DFT results

crystal  symmetry  case  method  remark  result  observed
PbHfNAs  P3m1, No. 156  -  rev-vdW-DF2  -  mass density 9.002 g/cm3; ⟨dNN⟩ 2.413 Å; lattice parameter a 3.428 Å; lattice parameter c 8.602 Å; Hf-site bond length averaged over the 3 nearest neighbours 2.047 Å  -
fcc nickel  -  +2.25% [110]/[001] shear strain  ADP (force field)  -  E(ε) − E(0) 2.233 meV atom⁻¹; tangential stress 2.915 GPa  -
3R-silver indium oxide  -  -  PBE+D4  -  V/N 15 A^3/atom  volume = 14.63 Å³/atom (diffraction)
TiMo₃  R-3m, No. 166  -  PBEsol  -  wavenumber of the lowest-lying optical phonon at the Brillouin zone centre (negative if imaginary) 183.6 cm⁻¹  -
BeZn3S4  P3m1  -  PET-MAD-S 1.6+D3(BJ) (machine-learned potential)  -  wavenumber of the lowest-lying optical phonon at the Brillouin zone centre (negative if imaginary) 60.31 cm⁻¹  -
SnWS₄  P2/m, No. 10  -  rev-vdW-DF2  -  V/N 21 A^3/atom  -
Mo₄FeS₈  F-43m, No. 216  -  PBEsol  -  total magnetic moment per atom 0.2 Bohr magnetons per atom  -
Ba₂ZrSnO₆  Fm-3m, No. 225  -  PBEsol  -  lattice parameter a 8.307 Å; mass density 6.727 g/cm3; ⟨dNN⟩ 2.246 Å  -
Mg2Pb3S4Se  Imm2  -  PBEsol  -  harmonic mean of the directional hole effective masses 0.369 mₑ  -
Be₃Zn₃S₄Se₂  Cm, No. 8  uniaxial strain ε = +0.5% along [001]  PBE  -  V/N 18 A^3/atom  -
BaSrZn₂O₂S₂  Amm2, No. 38  -  PBE+D3(BJ)  -  calculated Eg 2.3 eV  -
Janus SnSSe  -  -  PBEsol+D3(BJ)  -  calculated Eg 0.7 eV  SnSSe (alloy, P-3m1): band gap = 1.59 eV (nanostructure, diffuse reflectance)
Mo4HgPb  C2/m  at 6 GPa  PBEsol  -  V/N 17 A^3/atom  -
Cd₃BiNAs₂  P-6m2, No. 187  -  PBE  -  D(E) averaged from about 0.2 eV below to about 0.2 eV above EF 0.283 states/eV per atom  -
MoRu₃  P6₃/mmc, No. 194  under biaxial strain of +3% in the (0001) plane  r2SCAN  -  V/N 15 A^3/atom  -
PdAu  R-3m, No. 166  under biaxial strain of +0.5% in the (0001) plane  PBEsol  -  strain component in the direction normal to (0001) -0.529 %  -
TiTaGe₂Si₂  F222, No. 22  -  TPSS  -  D(E) averaged from about 0.2 eV below to about 0.2 eV above EF 0.287 states/eV per atom  -
CoPtPd₂Si₄  Pm, No. 6  -  MACE-MPA-0 (machine-learned potential)  -  ΔEf -0.6 eV per atom  -
zirconium silicon telluride  P4/nmm, No. 129  uniaxial strain ε = -2% along [110]  PET-OMAD-S+D3(BJ) (machine-learned potential)  -  wavenumber of the lowest-lying optical phonon at the Brillouin zone centre (negative if imaginary) 97.11 cm⁻¹  -
β-gallium(III) selenide  Cc, No. 9  -  PBE  -  calculated Eg 1.0 eV  band gap = 1.96 eV (β, 300 K, indirect, electroabsorption)
Mg₂HfGeO₆  R3, No. 146  -  PBE  -  wavenumber of the lowest-lying optical phonon at the Brillouin zone centre (negative if imaginary) 179.2 cm⁻¹; one-third of the trace of the high-frequency dielectric tensor 3.911; directionally averaged long-wavelength refractive index 1.978; Δn (ne − no) 0.037  -
Th₃Si₂  P4/mbm, No. 127  under biaxial strain of -1% in the (100) plane  SevenNet-l3i5 (machine-learned potential)  -  V/N 25 A^3/atom  unstrained Th3Si2 (P4/mbm): volume = 25.50 Å³/atom (diffraction)
tetradymite-type Sb2SeTe2  R-3m  -  PBE+D3(BJ)  -  V/N 30 A^3/atom  volume = 30.32 Å³/atom (302 K, diffraction)
SiO2  P6422  +3% uniaxial strain along [1-100]  r2SCAN  -  uniaxial stress (+ tensile, − compressive) 4.187 GPa  -
HgCd₃S₂Se₂  P3m1, No. 156  under biaxial strain of +1% in the (0001) plane  PBEsol  -  E(ε) − E(0) 1.275 meV atom⁻¹; average in-plane stress (tensile positive) 0.882 GPa  -
TiTaNbC₃  P-3m1, No. 164  P-3m1 ordering, 0% unlike pairs  TPSS  -  D(E) averaged from about 0.4 eV below to about 0.4 eV above EF 0.308 states/eV per atom  -
aluminum antimonate  P3₁21, No. 152  -  PBEsol  -  electron band mass 0.47 mₑ  -
cesium thallium trichloride  Fm-3m, No. 225  -  vdW-DF2  -  V/N 38 A^3/atom  -
LaLuAl₂O₆  P4/mmm, No. 123  pressure: 4.5 GPa  PBE  -  electron band mass 0.53 mₑ  -
Ru₂PdNiSi₄  Pm, No. 6  -  PBEsol  -  Ru-site bond length averaged over the 10 nearest neighbours 2.608 Å  -
Ag₂BrI  R3m, No. 160  -  PBEsol  -  V/N 31 A^3/atom  -
wurtzite gallium phosphide  -  -  PBEsol  doubtful  ε(0) 12  GaP (F-43m): static permittivity = 10.7